We ran PBE+U on nickel ferrite (No. 160) and found that its net spin moment is 0.71 μ_B/atom. In experiments on NiFe2O4 (inverse spinel, Fd-3m), the saturation moment per atom is 0.329 μB (extrapolated to 0 K).

When Cs₂TcF₆ (No. 164) is calculated with a test of r2SCAN's magnetic order (no splitting calculated), the average altermagnetic spin splitting (HSE06) is 0.000 eV.

When NaCrSi2O6 (C2/c) is calculated with r2SCAN+rVV10, the crystal density is 3.63 g/cm3, the formation energy with respect to competing phases is -42 meV per atom and the E_coh is 5.98 eV atom⁻¹. As measured, it has a density of 3.605 g/cm³ (ureyite, X-ray density).

When nickel(II) pyrophosphate (No. 162) is calculated with DFT-r2SCAN, the cell volume per atom is 11.7 Å³ per atom. As measured, Ni2P2O7 (P21/c) has a volume of 10.71 Å³/atom (diffraction).

When Ca₂Ru₃Rh₃B₄ (No. 191) is calculated with PBEsol, harmonic, the PBEsol frequency of the lowest zone-center optical mode (imaginary given as negative) is -123 cm^-1, the PBEsol wavenumber of the highest mode at q = 0 with no LO-TO correction is 714 cm^-1, the PBEsol frequency of the softest cell-doubling mode (negative values denote imaginary modes) is -32 cm^-1, the most negative phonon frequency (PBEsol, 0 if no imaginary modes) is -123 cm^-1 and the PBEsol highest phonon frequency ω_max is 714 cm^-1.

When Cs2BiInI6 (Fm-3m) is calculated with r2SCAN+rVV10, the formation energy is -1.03 eV atom⁻¹.

When AlSCl (No. 31) is calculated with r2SCAN+rVV10, the cell volume per atom is 23.4 Å³ per atom.

When Zn2GaHf2N5 (R3m) is calculated with DFT-r2SCAN, the cell volume per atom is 11.9 Å³ per atom.